Computed values

optB86b-vdW predicts that ThCr2Si2-type BaPd2As2 has a V/N of 21.2 Å³ per atom.
In experiments on unstrained BN (F-43m), the volume is 5.91 Å³/atom (diffraction). GGA-PBEsol predicts that w-BN ((10-10) biaxial strain, ε = -1.2%) has a V/N of 5.8 Å³ per atom.
As measured, BAs (F-43m) has a volume of 13.63 Å³/atom (diffraction). PET-OMAD-S (machine-learned potential) gives zincblende BAs a V/N of 13.6 Å³ per atom.
Experimentally, CaAl2 (Fd-3m) has a volume of 21.49 Å³/atom (diffraction). DFT-LDA gives C15 CaAl2 (Fd-3m, #227) a V/N of 20.1 Å³ per atom.
r²SCAN gives ordered Ga0.25Sc0.25In0.5N (I-4m2, #119) a V/N of 11.7 Å³ per atom.
PET-OMAD-S (machine-learned potential) gives LiHgN (F-43m) a V/N of 13.2 Å³ per atom.
As measured, unstrained LiCl (Fm-3m) has a volume of 17.00 Å³/atom (diffraction). GGA-PBE predicts that rocksalt LiCl ((001) biaxial strain, ε = +2.4%) has a V/N of 17.5 Å³ per atom.
PET-MAD-S 1.6 (machine-learned potential) gives the Nb-Ru-Ir compound NbRu2Ir (P4/mmm, #123) a V/N of 14.6 Å³ per atom.
GGA-PBEsol predicts that wurtzite Si0.5Ge0.5 has a V/N of 21.2 Å³ per atom.
When Ba2ZrO4 (I4/mmm) is measured, the volume is 17.16 Å³/atom (diffraction). GGA-PBEsol gives Ruddlesden-Popper Ba2ZrO4 (I4/mmm) a V/N of 16.6 Å³ per atom.
Experiment gives unstrained AlSb (F-43m) a volume of 28.86 Å³/atom (diffraction). optB88-vdW predicts that AlSb (F-43m) (+1.5% uniaxial strain along [111]) has a V/N of 30.4 Å³ per atom.
SevenNet-l3i5 (machine-learned potential) gives B2 CoAl (Pm-3m) a V/N of 11.6 Å³ per atom.
GGA-PBE predicts that gamma-TiAl (at 8 gigapascals) has a V/N of 15.2 Å³ per atom.
As measured, RbLaS2 (R-3m) has a volume of 30.54 Å³/atom (293 K, diffraction). DFT-LDA predicts that the rubidium lanthanum sulfide RbLaS2 (R-3m, #166) has a V/N of 28.7 Å³ per atom.
PET-OMat-S (machine-learned potential) gives the cadmium copper sulfide CdCu2S2 (I4/mmm, #139) a V/N of 17.1 Å³ per atom.
When InP (F-43m) at ambient pressure is measured, the volume is 25.03 Å³/atom (diffraction). PET-MAD-S 1.6 (machine-learned potential) predicts that zinc-blende InP (F-43m) (at 2 GPa) has a V/N of 25.0 Å³ per atom.